With optB88-vdW, we obtain for the (001) surface of η-AuSn4 (Ccce) (13.1 Å film) (remark: doubtful) a near-Fermi-level density of states (DOS, window half-width ≈ 0.2 eV) of 0.528 states/eV per atom.

With HSE, we obtain for Sn2Pb3SSe4 (R3m) a theoretical smallest direct gap of 0.402 eV.

Calculations on In3ZnSe3S (Pm-3m) with GGA-PBEsol yield a bulk elastic modulus of 66 GPa.

With HSE06+D3(BJ)-ATM, we obtain for an aluminum substitutional on scandium in Ga2ScInO6 (R3) (1 in 4) a theoretical largest energy gap near the Fermi level of 4.501 eV and a theoretical energy gap between occupied and unoccupied states of 4.501 eV.

Calculations on a neutral V vacancy in Rb4VS4 (P-43m) (36-atom cell) with GGA-PBEsol yield a near-Fermi-level density of states (DOS, window half-width ≈ 0.4 eV) of 0.218 states/eV per atom, a total spin magnetic moment of the cell of 0.022 μ_B and a maximum local spin moment of 0.005 μ_B.

Calculations on NiPtCo (P4/nmm) with EAM (force field) yield an arithmetic mean of the Voigt and Reuss shear moduli of 56.40 GPa, a polycrystalline Young's modulus (Hill) of 154.1 GPa, a single-crystal elastic constant C11 of 292.0 GPa, a single-crystal elastic constant C12 of 138.5 GPa, a single-crystal elastic constant C13 of 175.1 GPa and a single-crystal elastic constant C33 of 196.1 GPa.

Calculations on the (010) NiPt3Si4 surface (P21/m) (5.3 Å film) with GGA-PBEsol yield a near-Fermi-level density of states (DOS, window half-width ≈ 0.2 eV) of 0.449 states/eV per atom.

In experiments on AgCuS (Pmc21), the volume is 17.58 Å³/atom (13 K, diffraction). Calculations on silver copper sulfide (Pnma) with r²SCAN yield an atomic volume of 18 Å³/atom.

With LDA (VWN), we obtain for the (010) orthorhombic nickel germanide surface (7.0 Å film) a near-Fermi-level density of states (DOS, window half-width ≈ 0.4 eV) of 0.557 states/eV per atom.

Calculations on the (11-20) AlWN2 surface (P3m1) (4.5 Å film) with GGA-PBEsol yield a surface energy per unit area of 1.8 J/m2.

With WC, we obtain for the (001) TiTa2C3 surface (Immm) (9.4 Å film) (remark: doubtful: it includes the strain energy of another functional's geometry) a surface energy per unit area of 4.0 J/m2.

Calculations on neutral antisite selenium on the sulfur sublattice (site 2 of 3) in ordered W0.5Mo0.5S1.5Se0.5 (P3m1) (24-atom cell, from the pure elements) with GGA-PBE (remark: doubtful: it includes the strain energy of another functional's geometry) yield an E_f of 0.5 eV.